r²SCAN predicts that YAlScGaN<sub>4</sub> (Cm, #8) has a volume of 11.9 Å³/atom.

LDA predicts that YBiCl6 (P4/mmm) has a volume of 36.4 Å³/atom.

PBEsol predicts that D019 LaAl<sub>3</sub> has a volume of 21.7 Å³/atom.

PBE predicts that ZnGeN<sub>2</sub> (R3m, #160) has a volume of 12.0 Å³/atom. Measurements on ZnGeN2 (Pna21) find a volume of 11.40 Å³/atom (diffraction).

r²SCAN gives Si<sub>4</sub>GeCSn<sub>2</sub> (Cm, #8) a volume of 20.8 Å³/atom.

PBEsol predicts that Hg3ZnSe2S2 (Pm) has a volume of 25.5 Å³/atom.

r²SCAN predicts that Sn<sub>3</sub>GeO<sub>8</sub> (I-42m, #121) has a volume of 10.8 Å³/atom.

SevenNet-l3i5 (machine-learned potential) gives In<sub>2</sub>NAs (Pmn2<sub>1</sub>, #31) a volume of 21.6 Å³/atom.

PBE+D3(BJ) predicts that tetradymite (Bi2Te2S) (R-3m) has a volume of 30.6 Å³/atom. As measured, it has a volume of 32.29 Å³/atom (diffraction).

revPBE+D3(BJ) gives Se (C2) a volume of 23.2 Å³/atom. Experimentally, Se (P21/c) has a volume of 28.47 Å³/atom (173 K, diffraction).

PBEsol gives Al<sub>6</sub>PN<sub>5</sub> (Cm, #8) a volume of 11.8 Å³/atom.

SevenNet-0 (machine-learned potential) gives K<sub>2</sub>ReI<sub>6</sub> (Fm-3m, #225) a volume of 41.4 Å³/atom. Experimentally, K2ReI6 (Pc) has a volume of 38.75 Å³/atom (295 K, diffraction).